{"formula": "monoclinic Cu1 Nb3 O8", "sg": "P21/c, monoclinic", "xc": "r²SCAN", "cell volume per atom [A^3/atom]": 11.6, "experimental value": "volume 11.67 Å³/atom (diffraction)"}
{"formula": "Ba2Gd2O5", "sg": "P4mm", "xc": "HSE", "calculated energy gap [eV]": 3.90}